Crystal; Symmetry; Case; Theory; Computed smallest direct gap [eV]; expt.
t-hafnium dioxide; -; -; HSE06@PBE; 6.482; HfO2 (monoclinic, P21/c): smallest direct gap 5.61 eV (powder, 300 K, diffuse reflectance)
BVO₄; I-4, #82; -; RPBE; 2.923; -
Ca₂AsCl; P3m1, #156; +3% biaxial strain in the (0001) plane, other dimensions held; GGA-PBEsol; 1.772; -
LiCl; I4/mmm; -; PBE0; 8.081; LiCl (NaCl structure, Fm-3m): band gap 9.5 eV (approximate value)
Zn₂SiGeP₄; Pc, #7; -; r²SCAN; 1.638; -
cesium calcium chloride Cs₂CaCl₄; I4/mmm, #139; -; GGA-PBEsol; 5.239; -
perovskite cadmium titanium oxide; Pnma, #62; -; PBE0; 4.398; band gap 2.8 eV (powder, diffuse reflectance)
Bi₃SbS₃Te₃; R3m, #160; +1% uniaxial strain along [1-100]; DFT-LDA; 0.418; -
Rb₂Ge₂Br₃I₃; Cm, #8; -; HSE06@PBE; 0.785; -
rock-salt GaN; Fm-3m; -; HSEsol; 4.085; GaN (hexagonal, P63mc): band gap 3.36 eV (300 K)
indium gallium aluminum phosphide InGaAl₄P₆; C222, #21; -; GGA-PBEsol; 1.484; -
ZrI₄ (zirconium tetraiodide); P-43m, #215; +1% biaxial strain in the (001) plane; DFT-LDA; 2.523; -
La2S2Te; I4/mmm; at 6 GPa; HSE06@PBE; 1.690; -
β-H₂CdO₂; -; -1.5% uniaxial strain along [0001]; GW (G0W0 from PBE); 3.771; -
RbCsSiBrI₅; Imm2, #44; -; HSE06@PBE; 1.048; -
SeS; P2; -; PBE+D3(BJ); 0.983; -